Simulation summary

BiAlTeO6 [P312]; G₀W₀@r²SCAN; one-shot GW band gap 4.59 eV
CuZn3InS5 [P1]; r²SCAN+rVV10; ρ_calc 4.45 g/cm3; energy relative to competing phases 11 meV atom⁻¹; atomisation energy per atom 3.55 eV per atom
zirconium carbide Zr4C3 [C2/m], dilute-limit Si incorporation; r2SCAN; Si solution enthalpy -0.46 eV; enthalpy of dissolution per Si atom at saturation 1.58 eV; V(cell with one Si solute) − V(pristine cell) 13.1 Å³
AlSb [F-43m]; an optimally tuned hybrid with spin-orbit coupling; computed energy band gap 1.66 eV [measured: band gap 1.6 eV (300 K)]
TbDy2Pd [Pnma]; PBEsol (remark: 4f moments left out); net magnetic moment μ 0.00 Bohr magnetons per atom
iron niobium selenide FeNb4Se8 [P6_3/mmc], neutral missing selenium atom, Se-rich growth conditions; r²SCAN+rVV10; defect formation enthalpy ΔHf 3.28 eV
cesium lanthanum magnesium telluride CsLaMgTe3 [Cmcm]; DD-r²SCANH with spin-orbit coupling; Eg^dir − Eg (DD-r2SCANH) 0.12 eV
cubic CaZrO3 [Pm-3m]; DD-r²SCANH with spin-orbit coupling; Eg^dir − Eg (DD-r2SCANH) 0.40 eV
Li16Tl15MgZn16S32 [P1]; r²SCANh (remark: the magnetic order is undecided); net magnetic moment μ 0.01 Bohr magnetons per atom
intermetallic La6Ir2Cu [P-31m]; PBEsol; computed energy band gap 0.00 eV
Mg2Sn2(SO4)5(SeO4) [P1]; r²SCANh; computed energy band gap 4.80 eV
ordered In0.2Al0.8Sb(152) surface [Imm2]; r2SCAN; surface energy γ 0.60 J m-2
bismuth gallium oxide BiGaO3 [Pcca]; G₀W₀@r²SCAN (with r²SCAN's spin-orbit coupling added); lowest direct bandgap relative to the fundamental bandgap (one-shot GW with spin-orbit interaction) 0.08 eV
CePd3In2 [Pnma], neutral Pd vacancy, Pd-rich; r2SCAN; defect formation enthalpy ΔHf 1.20 eV
Ni2PtB [Pnma]; r2SCAN; heat of formation -0.27 eV per atom
UNBr [R-3m]; r²SCAN+D4; monolayer ionization potential 5.10 eV; work function difference ΔΦ between the two faces of a free-standing layer 0.00 eV; computed band gap shift of the free-standing single layer relative to the bulk 0.00 eV; net magnetic moment per unit area of a freestanding monolayer 31.4 μB per nm²; energy per unit area required to peel a layer from the bulk 13.1 meV Å⁻²
Rh(100) surface; r2SCAN; surface energy γ 2.67 J m-2
Cu2MgSiS4 [Pmn21], interstitial Cl; the study of a defect (r²SCAN, against HSE06's band edges); defect formation enthalpy at mid-gap EF under the growth conditions most favourable to the defect 3.25 eV; midgap interstitial formation energy E_form relative to the elemental phase 1.26 eV
ordered Rb0.25K0.75Li3SiO4 [I4/m]; PBEsol; computed lowest direct bandgap 5.06 eV
Pm2SeO6 [P2_1/c]; the Hubbard-I limit (on PBEsol, with multiplets scaled to measurement); valence of the f ion in the Hubbard-I limit 3; energy to transfer an electron from the valence band to the f shell (Hubbard-I) 5.2 eV
Ca2ZnN2 [I4/mmm]; r2SCAN; ρ_calc 3.61 g/cm3; energy relative to competing phases -120 meV atom⁻¹; atomisation energy per atom 3.91 eV per atom
strontium cadmium oxide Sr3CdO4 [Cmmm]; HSE06; computed lowest direct bandgap 3.80 eV; computed fundamental gap including spin–orbit effects 3.61 eV
ordered CuGa0.5Al0.5O2 [P-3m1]; r²SCAN+rVV10; net magnetic moment μ 0.00 Bohr magnetons per atom
TiNiSi-type TiPtGe(101) surface; r2SCAN; E_vac − EF 4.24 eV
intermetallic LaCoNi4(110) surface [Cmmm]; RPBE; hydrogen adsorption energy calculated with the RPBE functional -0.74 eV
silver vanadium oxide Ag4VO4 [I-4]; r2SCAN; ρ_calc 6.83 g/cm3; energy relative to competing phases 40 meV atom⁻¹; atomisation energy per atom 4.13 eV per atom; electronic density of states at the Fermi level N(EF) 0.14 per eV per atom
Ba2ZrO3 [Immm]; r2SCAN; G 44 GPa; E-modulus 113 GPa
scandium indium oxide Sc2In4O9 [P-3c1], (01-12) surface, slab: large; r2SCAN; H adsorption energy (r2SCAN) 0.034 eV
PX-phase PbTiO3; derived from a search for surface states (r²SCAN); semi-local surface gap normalised to the bulk value, Eg,surf/Eg,bulk 97 %
rock-salt ScAs [Fm-3m]; PBEsol; compression modulus 93 GPa
YZrSn [I4/mmm], (001) surface; r²SCAN+rVV10; surface energy γ 0.95 J m-2
lanthanum tin silicide La4Sn5Si2 [P2/m]; r2SCAN; compression modulus 62 GPa